{"compound": "Ge4 Po1 S1 Te2", "space_group": "Fmm2", "method": "HSE06", "heat of formation [eV per atom]": -0.02}
{"compound": "Sb4Se3", "space_group": "R-3m", "system": "+3% biaxial strain in the (0001) plane", "method": "HSE06+D3(BJ)", "cell volume per atom [A^3/atom]": 26.9}
{"compound": "As2 Ca1 Ce1 Pd2", "space_group": "Pmma", "method": "r2SCAN", "net spin moment [Bohr magnetons per atom]": 0.11}
{"compound": "L21 MnNi2Sb", "system": "uniaxially strained by +2% along [001]", "method": "LDA", "electronic DOS in a window of about ±0.2 eV centered on the Fermi energy [states/eV per atom]": 0.558, "average band velocity magnitude at EF [10⁵ m/s]": 4.500, "spin polarisation in the vicinity of the Fermi level [%]": -6.64, "maximum spin magnetic moment on a single atom [μB]": 3.330}
{"compound": "Rh2RuAl4", "space_group": "R3m", "system": "+2% biaxial strain in the (0001) plane", "method": "PET-OMat-S (machine-learned potential)", "cell volume per atom [A^3/atom]": 15.2}
{"compound": "AuIn", "space_group": "Pnma", "system": "+2.4% uniaxial strain along [100]", "method": "rMS-RPBEl", "calculated E_gap [eV]": 0.00, "expt.": "unstrained AuIn (phase not stated): band gap = 0 eV (a metal, no gap)"}
{"compound": "Bi1 S3 Sb3 Te3", "space_group": "Pm", "method": "MACE-MPA-0 (machine-learned potential)", "remark": "doubtful: it includes the strain energy of another functional's geometry", "heat of formation [eV per atom]": -0.19}
{"compound": "hexagonal YSF", "method": "SevenNet-0 (machine-learned potential)", "heat of formation [eV per atom]": -2.97}
{"compound": "ordered Mg0.5Hg0.5S", "space_group": "P3m1", "method": "PBEsol", "conduction-band effective mass [m_0]": 0.11}
{"compound": "cinnabar-type HgO", "method": "r2SCAN+D3(BJ)", "conduction-band effective mass [m_0]": 2.16}
{"compound": "ZrMo2Se4Te2", "space_group": "Cm", "method": "BEEF-vdW", "calculated E_gap [eV]": 0.00}
{"compound": "C8H6S2", "space_group": "P21/c", "system": "uniaxially strained by +0.75% along [001]", "method": "HSE06+D3", "cell volume per atom [A^3/atom]": 12.0, "expt.": "unstrained C8H6S2 (P21/c): volume = 11.00 Å³/atom (100 K, diffraction)"}
{"compound": "In7 Ti1", "space_group": "Fm-3m", "method": "optB88-vdW", "cell volume per atom [A^3/atom]": 24.5}
{"compound": "Co3 N1 Rh1", "space_group": "Pm-3m", "method": "PET-OMat-S (machine-learned potential)", "cell volume per atom [A^3/atom]": 10.8}
{"compound": "Au2 Ga3 Zn3", "space_group": "R32", "method": "PET-OMAD-S (machine-learned potential)", "C44 [GPa]": 33.99, "Poisson's ratio from the Hill-averaged bulk and shear moduli": 0.348, "speed of sound (longitudinal, polycrystalline) [km/s]": 3.659, "polycrystalline transverse sound velocity [km/s]": 1.765, "Debye temperature (elastic) [K]": 235.9}
{"compound": "simple cubic Si", "method": "LDA", "remark": "doubtful", "average band velocity magnitude at EF [10⁵ m/s]": 13.02}
{"compound": "Mo1 Pt4", "space_group": "R-3m", "method": "PBEsol+DMFT", "calculated E_gap [eV]": 0.00}
{"compound": "Gd1 K1 Te2", "space_group": "R-3m", "system": "uniaxially strained by +1.5% along [1-100]", "method": "PBEsol+U+SOC", "net spin moment [Bohr magnetons per atom]": 1.74}
{"compound": "ordered ScTi3As0.5P1.5", "space_group": "Amm2", "method": "TM", "remark": "doubtful: it includes the strain energy of another functional's geometry", "heat of formation [eV per atom]": -1.10}
{"compound": "Al1 Eu1 In2 Mn1", "space_group": "P4/mmm", "method": "PET-OMat-S (machine-learned potential)", "C44 [GPa]": 14.61, "Poisson's ratio from the Hill-averaged bulk and shear moduli": 0.282, "speed of sound (longitudinal, polycrystalline) [km/s]": 3.865, "polycrystalline transverse sound velocity [km/s]": 2.128, "Debye temperature (elastic) [K]": 245.4}
{"compound": "Fr2AsOF5", "space_group": "I4mm", "system": "-2.4% uniaxial strain along [110]", "method": "HSE06", "calculated minimum direct energy gap [eV]": 5.268}
{"compound": "Pd7 Ti1", "space_group": "P-6m2", "method": "PBEsol", "C33 [GPa]": 338.0, "C44 [GPa]": 45.88, "Poisson's ratio from the Hill-averaged bulk and shear moduli": 0.366, "speed of sound (longitudinal, polycrystalline) [km/s]": 5.013, "polycrystalline transverse sound velocity [km/s]": 2.303, "Debye temperature (elastic) [K]": 316.5}
{"compound": "B1 Co2", "space_group": "P63/mmc", "system": "same cell size and shape as Pt2B", "method": "r2SCAN", "C44 [GPa]": 25.52, "maximum spin magnetic moment on a single atom [μB]": 1.601, "expt.": "unstrained B1 Co2 (I4/mcm): ordered moment = 0.764 μB (for Co, saturation magnetization)"}
{"compound": "Bi1 S3 Sc1 Se2 Sn2", "space_group": "Cm", "system": "+3.6% biaxial strain in (001), no Poisson relaxation", "method": "OFR2", "conduction-band effective mass [m_0]": 0.27}